| crystal | space group | functional | remark | result | expt. |
|---|---|---|---|---|---|
| body-centered cubic sodium | - | MS2 | - | isotropic modulus of rigidity 2.86 GPa; isotropic modulus of elasticity E 7.66 GPa; elastic modulus C11 8.9 GPa; elastic modulus C12 7.4 GPa; elastic modulus C13 7.4 GPa | shear modulus 1.7 GPa (295 K, acoustic), Young's modulus 6.8 GPa (bcc), C11 7 GPa (single crystal, 300 K), C12 6.1 GPa (single crystal, 300 K) |
| Ge0.9375Sn0.0625/Si0.875Sn0.125 heterojunction (substrate: Ge(001)) | - | HSE06 with spin–orbit coupling | the electron barrier from the first layer into the second missed its lab check | calculated band gap of Si0.875Sn0.125 0.733 eV | - |
| Ag2BiV3S6 | P-62m | r2SCAN | - | Curie–Weiss θ -78 K | - |
| layered hexagonal MgMoN2 | - | HSE06 with spin–orbit coupling | - | σaa/τ at zero doping and T = 600 K 8.1e-05 ×10¹⁸ per Ω m s; c-axis electrical conductivity per relaxation time σ/τ of the undoped material at 600 K 1.5e-05 ×10¹⁸ per Ω m s | - |